PBEsol0 gives SiO₂ (C222₁, #20) (+4.5% strain along [001], no Poisson relaxation) (remark: doubtful: the cell's symmetry or starting geometry may have kept it from a lower structure) a calculated lowest direct band-gap energy E_dir of 8.165 eV. In experiments on unstrained SiO2 (P42/mnm), the optical gap is 8.75 eV (single crystal, 290 K, optical absorption threshold).
DFT-r2SCAN predicts that Sr2Ir2AlSi (P4mm) (-4.5% biaxial strain in the (001) plane, other dimensions held) (remark: without LO-TO splitting) has a highest phonon wavenumber at q = 0 (without LO–TO splitting) of 401 cm-1.
mBJ predicts that CaSbNO2 (Ima2) has a hole effective mass (harmonic mean over directions) of 1.849 m_0.
BEEF-vdW predicts that Co₃Nb₂O₈ (P1̄, #2) (remark: doubtful: it includes the strain energy of another functional's geometry) has a ΔEf of -1.81 eV atom⁻¹.
DFT-HSE06 predicts that MgPd5 (Cmmm) has an average DOS within approximately ±0.2 eV of the Fermi level of 0.592 states/eV per atom.
DFT-PBEsol predicts that cubic perovskite CsHgF₃ (-1.2% equibiaxial strain in (111)) has a calculated lowest direct band-gap energy E_dir of 2.615 eV.
DFT-PBEsol predicts that HgBe₃S₂Se₂ (Pmm2, #25) (+1.6% equibiaxial strain in (001)) has a total (electronic + ionic) dielectric constant of 12.8.
sX-LDA predicts that HfIrBi (F4̄3m, #216) (at the lattice parameters of HfCoBi) has a calculated band gap of 1.10 eV.
WC predicts that Hf₄ZnGaN₂ (P6̄m2, #187) has an average DOS within approximately ±0.2 eV of the Fermi level of 0.304 states/eV per atom.
PET-MAD-S 1.6 (machine-learned potential) gives BeTe (P42/mnm) a volume of 23.8 Å³ per atom.
DFT-r2SCAN predicts that LiBiS₂ (R3̄m, #166) (+1.5% equibiaxial strain in (0001)) has a strain along the (0001) plane normal of -1.032 %.
r2SCAN+SOC predicts that AlB2-type CrB₂ (under biaxial strain of +2.25% in the (112̄0) plane, other dimensions fixed) has a net magnetic moment μ of 0.70 μB per atom.